Computed values

hybrid DFT (HSE06) gives In3Al3N2As4 (P3m1, no. 156) (remark: without LO-TO splitting) a maximum zone-center phonon frequency (no LO-TO splitting) of 738 cm^-1. DFT (r2SCAN) gives KCaYF6 (P-6, no. 174) (remark: without LO-TO splitting) a maximum zone-center phonon frequency (no LO-TO splitting) of 426 cm^-1. DFT (r2SCAN) predicts that W5Mo4 (I4/mmm) (at 10 GPa) (remark: without LO-TO splitting) has a maximum zone-center phonon frequency (no LO-TO splitting) of 270 cm^-1. DFT (r2SCAN) predicts that BaPbLu4O8 (Amm2, no. 38) (+3% isotropic strain within the (001) plane) (remark: without LO-TO splitting) has a maximum zone-center phonon frequency (no LO-TO splitting) of 547 cm^-1. DFT-PBEsol gives K3AlGa2O6 (C2/m, no. 12) (remark: without LO-TO splitting) a maximum zone-center phonon frequency (no LO-TO splitting) of 561 cm^-1. DFT-PBEsol gives BSiPN4 (R3, no. 146) (+1.5% isotropic strain within the (10-10) plane) (remark: without LO-TO splitting) a maximum zone-center phonon frequency (no LO-TO splitting) of 1310 cm^-1. r²SCAN+D4 gives Ca3BPO3 (P63/mmc, no. 194) (remark: without LO-TO splitting) a maximum zone-center phonon frequency (no LO-TO splitting) of 1313 cm^-1. PBEsol+U gives CdZnO2 (P63/mmc) (remark: without LO-TO splitting) a maximum zone-center phonon frequency (no LO-TO splitting) of 807 cm^-1. DFT-PBEsol gives SrClBr (P4/nmm, no. 129) (remark: without LO-TO splitting) a maximum zone-center phonon frequency (no LO-TO splitting) of 174 cm^-1. GFN1-xTB (tight binding) predicts that GeSiC (Imm2, no. 44) (uniaxial [100] strain of +3%) (remark: without LO-TO splitting) has a maximum zone-center phonon frequency (no LO-TO splitting) of 544 cm^-1. DFT (r2SCAN) gives Ba2AuO2Cl (R-3m) (+1% biaxial strain in the (11-20) plane) (remark: without LO-TO splitting) a maximum zone-center phonon frequency (no LO-TO splitting) of 584 cm^-1. r²SCAN+D3(BJ)-ATM predicts that Cs2OsO2Br4 (C2/m, no. 12) (remark: without LO-TO splitting) has a maximum zone-center phonon frequency (no LO-TO splitting) of 953 cm^-1. PET-OMAD-S (machine-learned potential) predicts that AgCu5 (P4/mmm, no. 123) (remark: without LO-TO splitting) has a maximum zone-center phonon frequency (no LO-TO splitting) of 246 cm^-1. DFT-PBEsol predicts that KY2NbO6 (C2/m) (on the lattice of KLa2NbO6) (remark: without LO-TO splitting) has a maximum zone-center phonon frequency (no LO-TO splitting) of 749 cm^-1. PBEsol0 predicts that Pb2Sn2SeTe3 (R3m, no. 160) (remark: without LO-TO splitting) has a maximum zone-center phonon frequency (no LO-TO splitting) of 147 cm^-1. DFT (r2SCAN) predicts that ZnCdSn3O8 (Cm) (remark: without LO-TO splitting) has a maximum zone-center phonon frequency (no LO-TO splitting) of 672 cm^-1. DFT-PBEsol predicts that NaYOsH6 (F-43m, no. 216) (remark: without LO-TO splitting) has a maximum zone-center phonon frequency (no LO-TO splitting) of 1965 cm^-1. DFT (r2SCAN) gives Ag2CO3 (P21/m) (+1.5% shear strain between [001] and [010]) (remark: without LO-TO splitting) a maximum zone-center phonon frequency (no LO-TO splitting) of 1515 cm^-1. DFT (LDA) predicts that SrZnAsF (P4/nmm, no. 129) (remark: without LO-TO splitting) has a maximum zone-center phonon frequency (no LO-TO splitting) of 308 cm^-1. When unstrained NbAs (non-centrosymmetric body-centred tetragonal (NbAs type), I41md) is measured, the highest zone-centre phonon is 268.2 cm⁻¹ (single crystal, 300 K, polarized micro-Raman). DFT (r2SCAN) predicts that niobium arsenide (I41md, no. 109) (biaxially strained by +2.4% in the (100) plane, cell otherwise fixed) (remark: without LO-TO splitting) has a maximum zone-center phonon frequency (no LO-TO splitting) of 251 cm^-1. DFT (r2SCAN) gives HfTaNbC3 (Imm2, no. 44) (remark: without LO-TO splitting) a maximum zone-center phonon frequency (no LO-TO splitting) of 648 cm^-1. DFT (r2SCAN) gives Ag2Ga2SSe3 (C2) (-0.8% biaxial strain in the (001) plane) (remark: without LO-TO splitting) a maximum zone-center phonon frequency (no LO-TO splitting) of 342 cm^-1. DFT-PBEsol gives YTa2Ni2 (I4/mmm, no. 139) (remark: without LO-TO splitting) a maximum zone-center phonon frequency (no LO-TO splitting) of 264 cm^-1. hybrid DFT (HSE06) gives Mg4ZnS5 (R3m, no. 160) (remark: without LO-TO splitting) a maximum zone-center phonon frequency (no LO-TO splitting) of 417 cm^-1. PET-OMat-S (machine-learned potential) predicts that Cd3HgSTe3 (Pm, no. 6) (at 6 GPa) (remark: without LO-TO splitting) has a maximum zone-center phonon frequency (no LO-TO splitting) of 277 cm^-1. hybrid DFT (HSE06) predicts that CaMgPH (R-3m, no. 166) (remark: without LO-TO splitting) has a maximum zone-center phonon frequency (no LO-TO splitting) of 1169 cm^-1. DFT (r2SCAN) gives Al5N3P2 (R3m, no. 160) (remark: without LO-TO splitting) a maximum zone-center phonon frequency (no LO-TO splitting) of 762 cm^-1. r²SCAN+D3(BJ) predicts that CuAl4InO8 (R3m, no. 160) (remark: without LO-TO splitting) has a maximum zone-center phonon frequency (no LO-TO splitting) of 765 cm^-1. DFT-PBEsol gives Ag2InGaO4 (Pmma, no. 51) (remark: without LO-TO splitting) a maximum zone-center phonon frequency (no LO-TO splitting) of 658 cm^-1. DFT (r2SCAN) predicts that Zn2STe (P3m1, no. 156) (-2.4% isotropic strain within the (11-20) plane) (remark: without LO-TO splitting) has a maximum zone-center phonon frequency (no LO-TO splitting) of 342 cm^-1. PET-OMat-S (machine-learned potential) predicts that LuCuSi (P63mc) (+3% biaxial strain in the (0001) plane) (remark: without LO-TO splitting) has a maximum zone-center phonon frequency (no LO-TO splitting) of 290 cm^-1. PET-OMAD-S (machine-learned potential) gives Pb3ZnSTe3 (R3m, no. 160) (with the lattice vectors of Hg3ZnSTe3) (remark: without LO-TO splitting) a maximum zone-center phonon frequency (no LO-TO splitting) of 333 cm^-1.